DFT results

Measurements on In3AlP4 (alloy, P63mc) find a band gap of 2.05 eV (nanostructure, 300 K, cathodoluminescence). PBE0@PBE gives In3AlP4 (space group P-43m) (under biaxial strain of +2.4% in the (001) plane, other dimensions fixed) a calculated electronic band gap of 2.13 eV.
MACE-MPA-0 (machine-learned potential) predicts that KVO2 (space group P4/mmm) has a bulk modulus of 112 GPa.